{"compound": "BN", "space_group": "F-43m", "system": "-3% biaxial strain in the (110) plane", "method": "DFT-PBEsol", "cell volume per atom [Å^3/atom]": 6, "expt.": "unstrained BN (F-43m): volume 5.91 Å³/atom (diffraction)"}
{"compound": "tetragonal AlCu", "space_group": "P4/mmm, tetragonal", "method": "DFT-PBEsol", "density [g/cc]": 5.766, "average nearest-neighbor distance ⟨d_NN⟩ [Å]": 2.578, "mean Cu–neighbor distance (12 nearest neighbors) [Å]": 2.664, "mean Al–neighbor distance (12 nearest neighbors) [Å]": 2.664, "expt.": "AlCu (body-centered orthorhombic): density 5.13 g/cm³"}
{"compound": "rock salt sodium chloride", "method": "rSCAN", "CBM effective mass [m_0]": 0.40}
{"compound": "CrB-type calcium monosilicide", "system": "pressurized to 6 GPa", "method": "DFT-PBE", "remark": "doubtful", "avg. Fermi velocity v_F [10⁵ m/s]": 3.447}
{"compound": "cuprite (cuprous oxide)", "system": "uniaxially strained by +1% along [001]", "method": "DFT-PBE", "calculated direct band gap [eV]": 0.567, "expt.": "unstrained Cu2O (cuprite, Pn-3m): band gap 2.0 eV"}
{"compound": "rhombohedral Ti3Ta3Al2", "space_group": "R32, rhombohedral", "method": "PET-OMat-S (machine-learned potential)", "Voigt–Reuss–Hill shear modulus [GPa]": 44.75, "aggregate Young's modulus Y (VRH) [GPa]": 121.2, "second-order elastic constant C11 [GPa]": 198.0, "second-order elastic constant C12 [GPa]": 104.7, "second-order elastic constant C13 [GPa]": 117.0, "second-order elastic constant C33 [GPa]": 174.7}
{"compound": "trigonal ZrSiC2", "space_group": "P3m1, trigonal", "system": "uniaxially strained by -1.2% along [11-20]", "method": "PW91", "calculated band-gap energy [eV]": 0.8}
{"compound": "L12 TiPd3", "method": "DFT-PBEsol", "second-order elastic constant C44 [GPa]": 127.2, "isotropic Poisson ratio (VRH)": 0.292, "longitudinal sound speed in the polycrystalline material [km/s]": 5.694, "isotropic aggregate V_S [km/s]": 3.084, "Debye temperature (elastic) [K]": 420.7}
{"compound": "alpha-ThSi2-type lanthanum disilicide", "method": "DFT (r2SCAN)", "density of electronic states g(E) within roughly 0.2 eV on either side of the Fermi level [states/eV per atom]": 0.430, "orientationally averaged unscreened plasma frequency [eV]": 4.969, "Drude ħω_p (ab-plane component) [eV]": 5.037, "bare c-axis plasma frequency ω_p,c [eV]": 4.830, "orientationally averaged ρλ figure of merit [10⁻¹⁶ Ω m²]": 14.31, "basal-plane ρλ [10⁻¹⁶ Ω m²]": 14.14}
{"compound": "CuZnSTe", "space_group": "R3m", "method": "DFT (r2SCAN)", "density of electronic states g(E) within roughly 0.2 eV on either side of the Fermi level [states/eV per atom]": 0.584, "avg. Fermi velocity v_F [10⁵ m/s]": 4.271}
{"compound": "tetragonal WIr2Cu", "space_group": "P4/mmm, tetragonal", "method": "DFT-PBEsol", "Debye temperature (elastic) [K]": 376.6}
{"compound": "hexagonal MgSc3B8", "space_group": "P6/mmm, hexagonal", "method": "PET-OMAD-S (machine-learned potential)", "ΔE_f [eV/atom]": -0.7}